DFT-PBEsol run on CuAu7 [C2/m], ε_biax = +3% in the (100) plane finished: average in-plane stress (tensile positive) = 4.120 GPa
PW91 run on MoAg [R-3m], on the lattice of MoCu finished: theoretical energy band gap = 0.00 eV
MACE-MPA-0 (machine-learned potential) run on rhombohedral Fe2S3O12 finished: atomic volume = 13.6 A^3/atom; vs expt.: volume 12.75 Å³/atom (diffraction)
DFT-PBE run on hexagonal Ta5Si3, ε_biax = +2% in the (0001) plane finished: a-axis length = 7.676 Å, cell length c = 5.220 Å, ρ = 12.33 g/cm3, ⟨d_NN⟩ = 2.639 Å, minimum first-shell distance around Si = 2.649 Å, first-shell Si bond distance (max.) = 3.076 Å; vs expt.: unstrained Ta5Si3 (hexagonal, P63/mcm): a = 7.474, c = 5.225 Å, density 13060 kg/m³
DFT-PBEsol run on Ti2CN [P-6m2] finished: N(E) within ~0.2 eV of E_F = 0.352 states/eV per atom
DFT-PBEsol run on zinc-blende HgTe (remark: without LO-TO splitting) finished: highest phonon wavenumber at q = 0 (without LO–TO splitting) = 110 cm^-1; vs expt.: HgTe (zinc blende, F-43m): highest zone-centre phonon 116 cm⁻¹ (film, 1.5 K, resonant Raman scattering)
DFT-PBE run on ordered W0.5Mo0.5N [P3m1], ε_biax = +2% in the (0001) plane finished: N(E) within ~0.4 eV of E_F = 0.391 states/eV per atom, average in-plane stress (tensile positive) = 10.65 GPa
DFT-PBE run on SiCO4 [P2_1], ε_biax = +1.6% in the (010) plane finished: theoretical minimum direct band gap = 6.335 eV
DFT-r2SCAN run on δ-WN, ε_biax = +1% in the (0001) plane finished: average Fermi velocity = 7.185 10⁵ m/s
DFT-PBE run on ordered TaSi0.5Ge0.5 [Pmmm], pressurized to 6 GPa finished: atomic volume = 15.9 A^3/atom
DFT-PBE run on AlCuPtRh [F-43m] finished: N(E) within ~0.2 eV of E_F = 0.748 states/eV per atom, average Fermi velocity = 3.746 10⁵ m/s
DFT (LDA) run on MnCoSeTe, sheet (remark: doubtful) finished: formation energy per atom = 0.02 eV/atom
DFT-PBEsol run on PdPtNb6 [P4/mmm] finished: N(E) within ~0.2 eV of E_F = 1.038 states/eV per atom
DFT-PBE run on NiLiO2 [P4/mmm] finished: formation energy per atom = -1.12 eV/atom; vs expt.: NiLiO2 (R-3m): formation enthalpy -593.2 kJ/mol (powder, 298 K, high-temperature oxide melt drop solution calorimetry)
DFT-PBEsol run on MnCoS2 [R-3m], +2% uniaxial strain along [0001] finished: atomic volume = 13.6 A^3/atom
DFT-PBE run on GaLa2BO6 [Fm-3m] (remark: doubtful: it includes the strain energy of another functional's geometry) finished: formation energy per atom = -2.43 eV/atom